Computed values

Ti6ZnSi (Pm-3); r2SCAN; cell volume per atom 15.7 Å^3/atom
Cu2Ta3 (I4/mmm, #139); SevenNet-l3i5 (machine-learned potential); cell volume per atom 15.8 Å^3/atom
GaAlF6 (R-3, #148); PBEsol; cell volume per atom 11.4 Å^3/atom
Tl2Na2Se5S (Cm, #8); PET-MAD-S 1.6 (machine-learned potential) (remark: doubtful: it relaxed to a cell whose proportions differ from the given one's by over 8%); cell volume per atom 29.0 Å^3/atom
K2BeO2 (I4/mmm); HSE06; cell volume per atom 18.5 Å^3/atom
Li2RbCs3P2 (Pm, #6); r2SCAN; cell volume per atom 34.6 Å^3/atom
Al4P3As (P-4m2, #115), -1% biaxial strain in the (001) plane; PBEsol; cell volume per atom 20.8 Å^3/atom
W5Mo3 (I-4m2, #119); BEEF-vdW; cell volume per atom 16.1 Å^3/atom
BaZnO2 (barium zincate) (Cmcm, #63), at 8 GPa; B3LYP; cell volume per atom 15.0 Å^3/atom; vs experimental value: BaZnO2 (P3121) at ambient pressure: volume = 17.00 Å³/atom (diffraction)
Zr2C (dizirconium carbide) (P-3m1, #164); r2SCAN; cell volume per atom 17.5 Å^3/atom
Pt8Co (I4/mmm, #139), +0.75% biaxial strain in the (001) plane; PBEsol; cell volume per atom 14.7 Å^3/atom
CdPb3S2Se2 (R3m, #160), -3% uniaxial strain along [11-20]; HSE06; cell volume per atom 26.6 Å^3/atom
Al4NSb3 (I-42m, #121), +3% uniaxial strain along [110]; r²SCAN+SOC; cell volume per atom 23.2 Å^3/atom
B4PAs2Sb (Pmm2); PET-OMat-S (machine-learned potential); cell volume per atom 14.4 Å^3/atom
Ag3TeSe3Br (R3m); HSE06; cell volume per atom 29.3 Å^3/atom
Ru2N (P63/mmc, #194); TM; cell volume per atom 11.0 Å^3/atom
CuSc3O6 (P-1, #2), +1.5% biaxial strain in the (010) plane; MACE-MPA-0 (machine-learned potential); cell volume per atom 11.5 Å^3/atom
Pb3Zn2STe4 (Cm); HSE06; cell volume per atom 36.0 Å^3/atom
GaVO4 (gallium vanadate) (P2/c, #13); OFR2; cell volume per atom 9.6 Å^3/atom
SnCdCa (P63mc, #186); MACE-MPA-0 (machine-learned potential); cell volume per atom 26.7 Å^3/atom
PtRhB2 (F222); r2SCAN; cell volume per atom 13.4 Å^3/atom
Pd7Al (Fm-3m); AM05; cell volume per atom 14.3 Å^3/atom
LaBr2I (R-3m); r²SCAN+D3(BJ); cell volume per atom 34.1 Å^3/atom
AlB3P2As2 (P3m1, #156), +1% biaxial strain in the (0001) plane; PET-OMat-S (machine-learned potential); cell volume per atom 14.9 Å^3/atom
Zn2PdSr (R3m, #160); PBEsol; cell volume per atom 21.9 Å^3/atom
Zr2P (P4/nmm); HSE06; cell volume per atom 18.4 Å^3/atom
VNbB2 (Pmc21, #26); SG4; cell volume per atom 10.1 Å^3/atom
In2BN2As (P3m1); PET-OMat-S (machine-learned potential); cell volume per atom 16.1 Å^3/atom
CuNi2Ti (I-4m2, #119); PBEsol; cell volume per atom 11.6 Å^3/atom
Al3GaN3P (Amm2, #38), at 6 GPa; HSE06; cell volume per atom 12.3 Å^3/atom
AgPd2Zr (I4/mmm, #139); PBEsol; cell volume per atom 16.3 Å^3/atom
Lu4S2TeSeH4 (C2/m, #12); PBEsol; cell volume per atom 15.0 Å^3/atom